Calculated properties

Task: estimate the r²SCAN+rVV10 result for orthorhombic Li2PdPt intermetallic (Pnnm).
Answer: volume 13.4 Å³/atom

Task: estimate the HSE06+D3 result for YBr3 (R-3).
Answer: volume 33.0 Å³/atom

Task: estimate the r²SCAN+rVV10 result for monoclinic BeHI (P21/c).
Answer: volume 20.8 Å³/atom

Q: What does r2SCAN give for monoclinic NaMoNF4 (Cc)?
A: The volume is 15.4 Å³/atom.

Task: estimate the r²SCAN+rVV10 result for monoclinic Pb3O2(OH)2 (C2/c).
Answer: volume 15.2 Å³/atom

Task: estimate the r²SCAN+rVV10 result for monoclinic CsInSiS4 (C2).
Answer: volume 30.1 Å³/atom

Q: What does HSE06+D3 give for rhombohedral NaInS2 (sodium indium sulfide) (R-3m)?
A: The volume is 19.8 Å³/atom.
When it is measured, the volume is 20.76 Å³/atom (diffraction).

Q: What does r2SCAN give for tetragonal TlScBr2F2 (P4/mmm)?
A: The volume is 24.8 Å³/atom.

Task: estimate the rev-vdW-DF2 result for Pb2GeBr6 (P-31m).
Answer: volume 33.6 Å³/atom

Q: What does r²SCAN+rVV10 give for AgSbS2 (Cmc21)?
A: The volume is 23.4 Å³/atom.
Experimentally, AgSbS2 (C2/c) has a volume of 23.17 Å³/atom (diffraction).

Task: estimate the r2SCAN result for rhombohedral Lu2B2N (R-3m).
Answer: volume 12.0 Å³/atom

Task: estimate the PBEsol result for orthorhombic Li2AlF5 (lithium aluminum fluoride) (Immm).
Answer: volume 11.1 Å³/atom

Q: What does r2SCAN give for cubic Cs2LiIrH6 (cesium lithium iridium hydride) (Fm-3m)?
A: The volume is 15.8 Å³/atom.

Q: What does r2SCAN give for tetragonal HfTaC2 (hafnium tantalum carbide) (P4/mmm)?
A: The volume is 11.7 Å³/atom.

Q: What does PBE0 give for lithium fluoride?
A: The volume is 8.1 Å³/atom.
In experiments on it, the volume is 8.17 Å³/atom (diffraction).

Task: estimate the r²SCAN+rVV10 result for trigonal Ge2(BO3)I (P321).
Answer: volume 17.9 Å³/atom

Q: What does r2SCAN give for tetragonal La3Ir4Ge16 (lanthanum iridium germanide) (I4/mmm)?
A: The volume is 20.0 Å³/atom.

Task: estimate the r²SCAN+rVV10 result for rhombohedral NaIrTe2 (sodium iridium telluride) (R-3m).
Answer: volume 25.1 Å³/atom

Q: What does r2SCAN give for cubic SrPb3Bi4 intermetallic (Pm-3m)?
A: The volume is 35.5 Å³/atom.

Task: estimate the rev-vdW-DF2 result for rhombohedral KMgRhF6 (potassium magnesium rhodium fluoride) (R3) (without spin polarization).
Answer: volume 16.3 Å³/atom

Task: estimate the r2SCAN result for tetragonal BaCr2As2 (barium chromium arsenide) (I4/mmm).
Answer: volume 22.6 Å³/atom

Q: What does r2SCAN give for cubic LuNi2In intermetallic (Fm-3m)?
A: The volume is 16.1 Å³/atom.

Q: What does r²SCAN+rVV10 give for Na4MgW3O12 (Cc)?
A: The volume is 13.8 Å³/atom.

Task: estimate the r²SCAN+rVV10 result for rhombohedral potassium hexafluoroaurate(V) (R-3).
Answer: volume 13.9 Å³/atom
In experiments on KAuF6 (R-3m), the volume is 14.83 Å³/atom (diffraction).